Computed values

| crystal | symmetry | case | observed | theory | remark | result |
|---|---|---|---|---|---|---|
| Ba1 Mo4 O16 Sm2 | C2/c | - | - | DFT-HSE06 | - | formation energy per atom -2.54 eV atom⁻¹ |
| B4 C16 N16 Rh1 Zn1 | C2/m | - | - | r²SCAN+rVV10 | - | bulk modulus 22 GPa |
| O8 Ti1 Zr3 | I-42m | - | - | DFT-r2SCAN | - | depth of the electron polaron state below the conduction band minimum 1.71 eV; self-trapping energy E_ST for electrons 0.80 eV; Zr-centered electron polaron level depth 0.00 eV |
| BS (boron monosulfide) | P6_3/mmc | - | - | optB86b-vdW | - | mean atomic volume 13.7 Å^3/atom |
| wurtzite-stannite Cu2MgSiS4 | - | - | - | r²SCAN+rVV10 | - | bulk modulus 83 GPa |
| Ge1 In32 P31 (311) | P-43m | - | - | r²SCAN+rVV10 | - | specific surface energy 0.97 J m⁻² |
| Sc3Ir2In3 | P-62m | (11-20) surface | - | DFT-r2SCAN | - | specific surface energy 1.41 J m⁻² |
| Hg1 O4 Y2 | C2/m | - | - | DFT-r2SCAN | - | mean atomic volume 14.8 Å^3/atom |
| Sc3ZrO | Cm | - | - | DFT-r2SCAN | - | shear modulus 49 GPa; elastic modulus 124 GPa |
| O6 Pb2 Si1 | C2/c | - | - | DFT-r2SCAN | - | magnetization M 0.00 μB per atom |
| Al3 Hf2 | Fdd2 | - | - | DFT-r2SCAN | - | mean atomic volume 17.9 Å^3/atom |
| Ga1 In7 P8 | F-43m | hydrogen at an interstitial site | - | the study of a defect (r²SCAN+rVV10, against HSE06's band edges) | - | defect formation energy E_f (E_F at midgap, most favorable chemical potentials) 1.53 eV |
| Ca1 O4 Y1 | Cm | - | - | DFT-r2SCAN | - | bulk modulus 86 GPa |
| YRu2Si2 | I4/mmm | (001) surface | - | learned potential, on a structure that it relaxed and DFT didn't | - | ML-potential ΔE_ads(CO) on the ML-relaxed, not DFT-relaxed, structure -0.57 eV |
| Mg1 O5 Sn2 | Cmcm | - | - | DFT-HSE06 | - | calculated lowest direct bandgap 3.76 eV; calculated energy gap including spin-orbit interaction 3.60 eV |
| HfMoC2 | R3m | - | - | DFT-r2SCAN | - | bulk modulus 294 GPa |
| C3 Na3 O9 Y1 | Ama2 | - | - | r²SCAN+rVV10 | - | single-particle level of the hole polaron measured from the VBM 2.76 eV; STH binding energy 1.13 eV |
| Ru1 Sb3 Zr5 | P6_3/mcm | - | - | DFT-r2SCAN | - | shear modulus 40 GPa; elastic modulus 109 GPa |
| BaSiF6 | R-3m | - | - | an estimate of Ce³⁺'s light (r²SCAN+U ΔSCF and a learned potential's force constants, scaled to measurement) | - | estimated Ce³⁺ 5d→4f emission energy 5.22 eV |
| CuInTe2 (copper indium ditelluride) | I-42d | - | formation enthalpy -107.1 kJ/mol | r²SCAN+rVV10 | - | formation energy per atom -0.33 eV atom⁻¹ |
| Ni20Zn3B6 | Fm-3m | (111) surface | - | DFT-r2SCAN | - | r2SCAN molecular adsorption energy of H2S -1.21 eV |
| HoRh6Sb4 | P-6m2 | - | - | DFT-r2SCAN | - | density 10.64 g cm⁻³; formation energy ΔE_cp relative to the most competing phases 2 meV per atom; total DOS at the Fermi energy 0.49 per eV per atom |
| Ni3B (trinickel boride) | Pnma | beryllium at an interstitial site | - | DFT (LDA) | with one B atom pushed out of its site | E_b of one added Be atom -0.64 eV; volume occupied by a single inserted Be atom 8.3 Å³ |
| Ag1 N1 Sc3 (100) | I4/mcm | - | - | DFT-r2SCAN | - | work function Φ 2.81 eV |
| Ba3Sn2O7 | I4/mmm | - | - | r²SCAN (on a learned potential's structures, which DFT didn't relax again where its forces were small, with any size correction from that potential's own relaxations) | - | 3D O vacancy migration barrier 2.44 eV |
| Mn3 N8 Sr8 | C2/m | - | - | DFT-r2SCAN | - | calculated E_gap 0.00 eV |
| Cd1 Mg3 Se4 | P-43m | - | - | DD-RSH-CAM with spin-orbit coupling | - | calculated E_g^dir − E_g (DD-RSH-CAM) 0.00 eV |
| H3 La2 Sb1 | P-3m1 | - | - | DFT-r2SCAN | - | formation energy per atom -0.95 eV atom⁻¹ |
| Li3AgZn | P21/m | (112) surface | - | DFT-r2SCAN | on (112), N next to Li, H to Li and Zn | E_a(NH3(g) dissociative adsorption, r2SCAN) 0.31 eV; E_a(NH3* dissociation, r2SCAN) 1.04 eV; r²SCAN transition state energy for dissociative chemisorption of NH3 0.311 eV; r2SCAN final-state (FS) energy of NH3 split into neighbouring adsorbates -0.89 eV |
| Fe2Ni3 | C2/m | - | - | r²SCAN+rVV10 | - | density 8.72 g cm⁻³; formation energy ΔE_cp relative to the most competing phases 42 meV per atom; atomization energy per atom 4.99 eV atom⁻¹; total DOS at the Fermi energy 0.66 per eV per atom |
| Fe1 Pt2 Ti1 | I4/mmm | - | - | DFT-r2SCAN | - | shear modulus 107 GPa; elastic modulus 277 GPa |
| beta-BiFeO3 | Pnma | - | BiFeO3 (perovskite): saturation moment per atom 0.01 μB (in a saturating field, 5 K, weak ferromagnetism of canted antiferromagnet, epitaxial film, SQUID magnetometry) | r²SCAN+rVV10 | - | magnetization M 0.00 μB per atom |